Calculations on Cu$_4$InLu [F$\bar{4}$3m, cubic] (biaxial ε$_∥$ = +3.6%, (001) plane) with DFT-PBEsol yield an atomic volume of 15.3 Å^3/atom. Calculations on Be$_2$Cd$_3$Te$_5$ [I$\bar{4}$m2, tetragonal] with DFT-PBEsol yield a Θ$_D$ (elastic) of 202.6 K. Calculations on HfMo2C3 [P-3m1] with vdW-DF2 yield a density of states within about 0.2 eV of the Fermi energy of 0.546 states/eV per atom. Calculations on Nb8Cu3Ag [I4mm] with PET-OMAD-S (machine-learned potential) yield a formation enthalpy of 0.08 eV atom⁻¹. Calculations on K2MgH3F [Immm] (at 3 GPa) with DFT-r2SCAN yield a longest F bond length in the first coordination shell of 1.992 Å and a volumetric change of -8.242 %. With DFT (LDA), we obtain for InY2Ag [P4/mmm] a density of states within about 0.2 eV of the Fermi energy of 0.782 states/eV per atom and a Fermi-surface average of v$_F$ of 3.219 10⁵ m/s. With PBEsol+SOC, we obtain for L12 Ni3Fe [Pm-3m] (-3% uniaxial strain along [110]) a density of states within about 0.2 eV of the Fermi energy of 0.788 states/eV per atom, a max. atomic spin moment m$_s$ of 2.838 Bohr magnetons and a maximum absolute site-resolved orbital moment m$_{orb}$ of 0.055 Bohr magnetons. As measured, unstrained Ni3Fe (Cu3Au type, Pm-3m) has an ordered moment of 2.99 μB (for Fe, ordered state). With DFT-HSE06, we obtain for CuFePd$_2$ [P4/mmm, tetragonal] (-1.5% uniaxial deformation along [001]) (remark: doubtful: the cells may be in different spin or electronic states, so their differences needn't come from the stated change; without LO-TO splitting) a highest optical phonon frequency at Γ of 236 cm-1. With r²SCAN+SOC, we obtain for CdIn2S4 [I-42m] (+4.5% shear strain between [001] and [100]) a calculated direct band gap of 1.742 eV. Experimentally, unstrained CdIn2S4 (Fd-3m) has a smallest direct gap of 2.62 eV (300 K, absorption). With DFT-r2SCAN, we obtain for AlGaGe$_2$Sr$_2$Zn$_4$ [Amm2, orthorhombic] a unit-cell parameter a of 6.087 Å, a lattice parameter b of 6.091 Å, a cell length c of 10.89 Å, a D$_{calc}$ of 5.582 g/cm3 and an avg. NN distance r$_{NN}$ of 2.703 Å. With r²SCAN+rVV10, we obtain for Al$_2$PdPt [P4/mmm, tetragonal] (cell parameters taken from Mg$_2$PtPd) a density of states within about 0.2 eV of the Fermi energy of 0.383 states/eV per atom and a Fermi-surface average of v$_F$ of 7.300 10⁵ m/s. Calculations on ScCuOTe [P4/nmm] with DFT-r2SCAN yield an atomic volume of 16.9 Å^3/atom. Calculations on Li$_2$O [P4$_2$/mnm, tetragonal] with DFT-r2SCAN yield an atomic volume of 9.3 Å^3/atom. In experiments on Li2O (Fm-3m), the volume is 8.22 Å³/atom (diffraction). With PET-OMat-S (machine-learned potential), we obtain for AgIn$_2$Ti$_2$Zr [I4/mmm, tetragonal] (remark: without LO-TO splitting) a highest optical phonon frequency at Γ of 233 cm-1. With r²SCAN+rVV10, we obtain for B$_2$Re [P6$_3$/mmc, hexagonal] a density of states within about 0.4 eV of the Fermi energy of 0.348 states/eV per atom. Calculations on B2 CoTi [Pm-3m] with DFT (LDA) yield a density of states within about 0.4 eV of the Fermi energy of 1.367 states/eV per atom and a max. atomic spin moment m$_s$ of 0.000 Bohr magnetons.